GGA-PBEsol predicts that HfO4Sn (No. 65) has a theoretical Eg of 2.47 eV. GGA-PBEsol predicts that a neutral O vacancy (site 3 of 3) in Ta2O5 (Cmmm) (28-atom cell, Ta-rich) has a formation energy of 2.48 eV. BLYP predicts that a neutral Ba vacancy (site 2 of 2) in Ba3Hf2TiO9 (P-3m1) (30-atom cell) (remark: doubtful: the moment doesn't fit the electron count, so bands are partly filled on this k-mesh) has a total magnetization of the cell of 1.878 μ_B and a maximum local spin moment of 0.196 μ_B. r²SCAN gives the CoFe (11-20) surface (No. 187) (8.7 Å thick film) a magnetic moment of 2.42 μ_B/atom. MACE-MPA-0 (machine-learned potential) predicts that As3B5GaSb3 (No. 8) has a volume per atom of 17.5 Å³/atom. GGA-PBEsol predicts that N replacing O (NO) (site 2 of 6) in O4SiTi (No. 3) (1/24 substitution) has a length of lattice vector a of 5.829 Å, a unit cell dimension b of 5.327 Å, a c-axis length of 9.290 Å, an average distance from the impurity site to the 2 nearest atoms of 1.883 Å and a volume change per atom of 0.757 %. DFT-LDA gives PdPtSi2 (No. 26) a length of lattice vector a of 3.530 Å, a unit cell dimension b of 5.937 Å and a c-axis length of 5.515 Å. GGA-PBEsol predicts that CoMnScTa (No. 99) has a bulk modulus of 176 GPa. GGA-PBE gives Ga7P4Sb3 (R3) a theoretical Eg of 0.60 eV. GGA-PBEsol gives the AsMn (100) surface (No. 62) (10.8 Å thick film) a magnetic moment of 1.20 μ_B/atom. Experimentally, CdS (P63mc) has a volume of 25.12 Å³/atom (diffraction). GGA-PBE predicts that wurtzite CdS (P63mc) has a volume per atom of 26.2 Å³/atom. Experiment gives Al2O3 (phase not stated) an electron affinity of 1 eV. WC gives the (100) surface of θ-Al2O3 (C2/m) (17.4 Å film) a CBM depth below vacuum of 2.79 eV. LDA+U predicts that a sheet of TiCrI6 (R3) (3 layers) has a maximum local spin moment of 3.528 μ_B. GGA-PBE gives a two-dimensional crystal of InSb3Te6 (No. 8) (1 ML) (remark: doubtful) a CBM depth below vacuum of 4.52 eV. GGA-PBEsol predicts that Ir substituting for Pt (12-fold site) in Pt5HgP (P4/mmm) (1 in 20) has a density of states within about 0.4 eV of the Fermi energy of 0.553 states/eV per atom. In experiments on AlGa2N3 (alloy, P63mc), the band gap is 4.09 eV (film, photoluminescence peak). PBE0@PBE predicts that neutral interstitial Al (Al_i) in AlGa2N3 (No. 8) (supercell of 36 atoms) has a theoretical largest gap near EF of 1.565 eV, a theoretical energy gap between occupied and unoccupied states of 1.426 eV, a total magnetization of the cell of 0.999 μ_B and a maximum local spin moment of 0.156 μ_B.